ordered Nb0.5Ta0.5 (#221) was studied in r2SCAN, where its bulk resistivity at room temperature equals 16 micro-ohm cm. As measured, Nb0.5Ta0.5 (alloy, Im-3m) has a resistivity of 16.66 μΩ cm (300 K, drawn wire).
RuTi (#221) (lattice parameters set to RuAl values) was studied in PBEsol, where its bulk resistivity at room temperature equals 4 micro-ohm cm.
Within PBEsol, B2 MgAg (Pm-3m) (+4.5% biaxial strain in the (001) plane, other dimensions held) is found to have a bulk resistivity at room temperature of 5 micro-ohm cm. Experimentally, unstrained MgAg (Pm-3m) has a resistivity of 4.873 μΩ cm.
Within r2SCAN, RuPtAgGa (#216) is found to have a bulk resistivity at room temperature of 20 micro-ohm cm.
titanium nitride (TiN) (lattice parameters set to TiC values) was studied in PBEsol, where its bulk resistivity at room temperature equals 20 micro-ohm cm. As measured, unstrained TiN (rock-salt, Fm-3m) has a resistivity of 25 μΩ cm.
Within PBEsol, titanium (Ti) (#191) (-1% axial strain in the [1-100] direction) is found to have a bulk resistivity at room temperature of 49 micro-ohm cm. Measurements on unstrained Ti (P63/mmc) find a resistivity of 42 μΩ cm (293 K, handbook value).
beta-brass (CuZn) (Pm-3m) was studied in r2SCAN, where its bulk resistivity at room temperature equals 4 micro-ohm cm. Measurements on CuZn (Pm-3m) find a resistivity of 6 μΩ cm (298 K).
RhRu (#156) was studied in PBEsol, where its bulk resistivity at room temperature equals 9 micro-ohm cm.
Within PBEsol, HfNbC2 (#123) is found to have a bulk resistivity at room temperature of 19 micro-ohm cm.
Within PBEsol, NbCo2Al (#123) (remark: doubtful) is found to have a bulk resistivity at room temperature of 18 micro-ohm cm.
Within PBEsol, TiTaW2 (#35) is found to have a bulk resistivity at room temperature of 26 micro-ohm cm.
fcc Ir (Fm-3m) (-3% biaxial strain in the (001) plane) was studied in r2SCAN, where its bulk resistivity at room temperature equals 4 micro-ohm cm. When unstrained Ir (ccp, Fm-3m) is measured, the resistivity is 4.71 μΩ cm (273 K).